First-principles data

ilmenite-type NaNbO3 (R-3) | DFT-PBE | lattice parameter along the a axis: 5.384 angstrom | c: 15.88 angstrom | density: 4.096 g/cc | avg. NN distance r_NN: 1.997 angstrom | d_min(O–first shell): 1.899 angstrom | longest O bond length in the first coordination shell: 1.899 angstrom; vs measured: a = 5.335, c = 15.611 Å (powder, Powder X-ray Rietveld refinement); NaNbO3 (lueshite, Pbcm): density = 4.44 g/cm³